Calculations on neutral antisite C on the N sublattice in Hf4TiCN4 [I4/m, tetragonal] (30-atom cell, from the pure elements) with r2SCAN+SOC (remark: doubtful: it includes the strain energy of another functional's geometry) yield a ΔEf of 1.2 eV.

Calculations on Cd2Nb2O7 [C2/m, monoclinic] with PBEsol yield a volume of 15 Å3/atom. As measured, Cd2Nb2O7 (Fd-3m) has a volume of 12.67 Å³/atom (diffraction).

With PBEsol, we obtain for a neutral Bi-site vacancy in PbBiVO5 [P-1, triclinic] (32-atom cell) a theoretical largest Eg near the Fermi energy of 1.157 eV and a theoretical occupied-unoccupied gap of 0.118 eV.

Calculations on CsHg2GaTe4 [I222, orthorhombic] with PET-OMat-S (machine-learned potential) yield a bulk modulus K of 9 GPa.

Calculations on La6Sn3O2 (1 0 1) [I4/mmm, tetragonal] (14.3 Å film) with BEEF-vdW yield a density of states within about 0.2 eV of the Fermi energy of 0.846 states/eV per atom.

With HISS, we obtain for CdSn3Se4 [R-3m, rhombohedral] a theoretical lowest direct bandgap of 0.265 eV.

With PET-MAD-S 1.6+D3(BJ) (machine-learned potential), we obtain for Bi4Te3SeS2 [Cm, monoclinic] a bulk modulus K of 33 GPa.

Calculations on a neutral F vacancy in LiF2H [P63/mmc] (32-atom cell, from the pure elements) with WC (remark: doubtful: it includes the strain energy of another functional's geometry) yield a ΔEf of 6.4 eV.

Calculations on a neutral Cl-site vacancy (site 3 of 3) in RbCrCl3 [C2/c, monoclinic] (40-atom cell, from the pure elements) with PBEsol (remark: not the ground state) yield a ΔEf of 3.0 eV.

With HSE06, we obtain for a neutral Cu interstitial in In3Al4AsSb6 [R3m] (42-atom cell) a theoretical largest Eg near the Fermi energy of 0.403 eV and a theoretical occupied-unoccupied gap of 0.000 eV.

Calculations on W substituting for As in Cu3AsS2Se2 [Fmm2] (1 in 4) with r2SCAN+rVV10+SOC (remark: doubtful: it includes the strain energy of another functional's geometry) yield a ΔE_sub of -0.5 eV.

Calculations on In3P2As [P63mc, hexagonal] with PET-OMat-S (machine-learned potential) yield a bulk modulus K of 53 GPa.

With r2SCAN+rVV10, we obtain for MgCdHg2Te4 [R3m, rhombohedral] a theoretical largest Eg near the Fermi energy of 0.352 eV and a theoretical occupied-unoccupied gap of 0.352 eV.

With PBEsol, we obtain for IrRh2Co4Ni [I4/mmm, tetragonal] a total magnetic moment per atom of 0.9 μ_B/atom.

Calculations on Mg2CdHgSeTe3 [Pm, monoclinic] with PBEsol yield a volume of 32 Å3/atom.

With PET-MAD-S 1.6 (machine-learned potential), we obtain for the (001) surface of Ag8Al [I4/mmm] (8.1 Å film) a surface energy of 1.1 J/m².

Calculations on Y4InSnC2 (11-20) [P-6m2, hexagonal] (7.1 Å film) with vdW-DF2 yield an electron work function of 2.1 eV.

Calculations on TaNbP2 [Pm, monoclinic] with PBEsol+DMFT yield a largest lasting magnetic moment of any d shell in the paramagnetic regime of 0.075 μB, a largest instantaneous d-shell magnetic moment of 1.710 μB and a quasi-particle mass in units of the bare band mass of 1.041.

Calculations on AuCu8 [I4/mmm, tetragonal] with PET-OMAD-S (machine-learned potential) yield a bulk modulus K of 153 GPa.

Calculations on W substituting for Pt in fluorite-type PtAl2 [Fm-3m] (1 in 8) with PET-OMat-S (machine-learned potential) yield a ΔE_sub of 4.6 eV.

With r2SCAN+D3(BJ)-ATM+SOC, we obtain for a Rh atom occupying a Te lattice site in hexagonal GaTe [P63/mmc, hexagonal] (1 in 16) (remark: doubtful: it includes the strain energy of another functional's geometry) a ΔE_sub of 2.4 eV.

Calculations on the (001) surface of FeNi2 [Cmcm] (7.0 Å film) with r2SCAN yield a total magnetic moment per atom of 1.5 μ_B/atom.

Calculations on BaPt2Cd4 [P42/mnm, tetragonal] with HISS yield a density of states within about 0.4 eV of the Fermi energy of 0.272 states/eV per atom.

With HSE06, we obtain for B1 InAs (1 1 0) (4.0 Å film) a density of states within about 0.2 eV of the Fermi energy of 0.216 states/eV per atom.

With r2SCAN, we obtain for Sc4AgCu2Ga (10-10) [R-3m, rhombohedral] (5.4 Å film) an average nearest-neighbor distance of 2.707 angstrom, a film thickness t from the outermost nuclear positions of 3.786 angstrom and a minimum atomic pair distance r_min of 2.580 angstrom.

Calculations on the (101) surface of Ba2TmCu3O6 [P4/mmm] (3.6 Å film) with PBEsol yield a density of states within about 0.2 eV of the Fermi energy of 1.039 states/eV per atom, a near-EF spin polarization of -78.45 % and a max. atomic spin moment ms of 1.738 μB.

With PBEsol, we obtain for a Ca atom occupying a Ba lattice site (next to 6 Au and 12 Pt) in Ba2Pt5Au5 [Pmmm, orthorhombic] (1 in 4) a ΔE_sub of 0.2 eV.

Calculations on Y3GeTe2 [Immm, orthorhombic] with LDA yield a density of states within about 0.2 eV of the Fermi energy of 0.338 states/eV per atom.

Calculations on a Li atom occupying a Mg lattice site in MgHf2In3 [Cmmm, orthorhombic] (1 in 6) with r2SCAN yield a ΔE_sub of -0.2 eV.

With PET-OMat-S (machine-learned potential), we obtain for Hg3CdSeSTe2 [Pm, monoclinic] a G_Hill of 13.16 GPa, a Young's modulus (Voigt–Reuss–Hill average) of 35.44 GPa, a highest Γ-point phonon frequency of the simulation cell of 230.3 cm^-1, a ΔH_mix relative to Hg3CdSe2Te2 (R3m) and Hg3CdS2Te2 (R3m) of -0.542 meV atom⁻¹, a Poisson's ratio (Voigt–Reuss–Hill average) of 0.347 and a longitudinal wave velocity of the polycrystalline aggregate of 2.857 km/s.

Calculations on a neutral Rh-site vacancy in TaIrRh [P63/mmc, hexagonal] (36-atom cell, from the pure elements) with PET-OMat-S (machine-learned potential) yield a ΔEf of 1.1 eV.

Calculations on MoSTe [P3m1, trigonal] with r2SCAN+D3(BJ) yield a unit-cell edge length a of 3.344 angstrom and a lattice constant c of 19.92 angstrom.